[DFT-PBEsol] CaPd₂Ga₃ (P6/mmm), gallium-site zinc, 1-in-18 replacement: density of states within about 0.4 eV of the Fermi level = 0.438 states/eV per atom
[DFT-r2SCAN] La₆SnP₂Se₃ (P-1), neutral phosphorus vacancy, 36-atom simulation cell, with respect to the elemental phases: formation energy = 4.5 eV
[HISS] (100)-oriented BaFeSi₃ surface (I4mm), 12.7 Å thick layer (remark: doubtful): work function = 3.1 eV
[DFT-r2SCAN] CaY₃ (P-6m2): density of states within about 0.2 eV of the Fermi level = 1.697 states/eV per atom, mean Fermi velocity = 1.346 10⁵ m/s
[DFT-PBEsol] Fe₃Si (Fm-3m), silicon-site lithium, 1-in-8 replacement: density of states within about 0.4 eV of the Fermi level = 1.001 states/eV per atom, spin polarisation near the Fermi level = 14.12 %, largest spin moment on one atom = 2.411 μB
[DFT (LDA)] (11-20)-oriented InAl₂BAs₄ surface (R3m), 9.8 Å thick layer: electron affinity = 4.4 eV
[DFT (LDA)] La6In2N (Fm-3m), (111) surface, 17.5 Å film: density of states within about 0.2 eV of the Fermi level = 1.087 states/eV per atom
[r2SCAN+SOC] (100)-oriented CaIr₂GaSi surface (P4/nmm), 8.2 Å thick layer: computed band gap = 0.0 eV
[DFT-HSE06] black orthorhombic CsPbI₃: formation energy = -1.2 eV/atom; vs lab value: formation enthalpy = -538.9 kJ/mol, or -1.117 eV/atom (solution calorimetry in DMSO)
[DFT-HSE06] Mg₉Si₅ (P6₃/m), magnesium-site hafnium (11-fold site), 1-in-18 replacement: density of states within about 0.4 eV of the Fermi level = 0.212 states/eV per atom
[DFT-r2SCAN] WC-type NbN, niobium-site copper, 1-in-18 replacement: lattice constant a = 2.956 Å, lattice constant c = 2.855 Å, mean distance from the doped site to its 6 nearest neighbours = 2.321 Å, change in volume per atom = -0.553 %
[DFT-r2SCAN] (001)-oriented Co₈Au surface (I4/mmm), 7.1 Å thick layer: density of states within about 0.2 eV of the Fermi level = 0.839 states/eV per atom, spin polarisation near the Fermi level = -67.47 %, largest spin moment on one atom = 2.050 μB